DFT results

According to BEEF-vdW, Bi2ZnB2O7 (Pba2) has a volume per atom of 12.7 Å^3/atom. As measured, it has a volume of 12.13 Å³/atom (293 K, diffraction).
At the HSE06 level, LiGaO2 (Pna21) shows a volume per atom of 10.8 Å^3/atom. In experiments on it, the volume is 10.75 Å³/atom (diffraction).
According to HSEsol, BaSn5 (P6/mmm) has a volume per atom of 28.7 Å^3/atom.
At the vdW-DF2 level, rock-salt MgS (Fm-3m) shows a volume per atom of 18.6 Å^3/atom. When it is measured, the volume is 17.61 Å³/atom (diffraction).
At the PBE level, ThOSe (P4/nmm) shows a volume per atom of 19.4 Å^3/atom. In experiments on ThOSe (P4/nmm), the volume is 18.88 Å³/atom (100 K, diffraction).
At the rev-vdW-DF2 level, zinc-blende ZnS shows a volume per atom of 19.8 Å^3/atom. In the lab, it shows a volume of 20.51 Å³/atom (diffraction).
At the vdW-DF2 level, cubic Laves phase LaAl2 (Fd-3m) shows a volume per atom of 23.6 Å^3/atom.
According to RPBE, Heusler Co2MnSi has a volume per atom of 11.4 Å^3/atom. In experiments on it, the volume is 11.09 Å³/atom (diffraction).
According to r2SCAN0, NaIn(TeO3)2 (Pbca) has a volume per atom of 14.8 Å^3/atom. In experiments on NaIn(TeO3)2 (Pbca), the volume is 14.96 Å³/atom (298 K, diffraction).
At the BLYP level, BaTi5O11 (P21/c) shows a volume per atom of 12.6 Å^3/atom. Experiment gives BaTi5O11 (P21/c) a volume of 11.77 Å³/atom (diffraction).
According to AM05, In4Te3 (Pnnm) has a volume per atom of 31.6 Å^3/atom. When it is measured, the volume is 31.62 Å³/atom (diffraction).
According to PBE+D3, Cs4Ge(P2Se6)2 (Pca21) has a volume per atom of 31.5 Å^3/atom. Experimentally, it has a volume of 32.01 Å³/atom (293 K, diffraction).
At the HSE06 level, Cs2MgGe3Se8 (P212121) shows a volume per atom of 34.3 Å^3/atom. In experiments on it, the volume is 30.95 Å³/atom (293 K, diffraction).
At the vdW-DF3-opt2 level, perovskite KMgF3 (Pm-3m) shows a volume per atom of 12.8 Å^3/atom. Measurements on it find a volume of 12.70 Å³/atom (diffraction).
According to r2SCAN0, Cs2Hg3I8 (Cm) has a volume per atom of 48.0 Å^3/atom. Experiment gives it a volume of 45.23 Å³/atom (294 K, diffraction).
According to r2SCAN, CsYZnSe3 (Cmcm) has a volume per atom of 30.6 Å^3/atom. As measured, it has a volume of 29.82 Å³/atom (153 K, diffraction).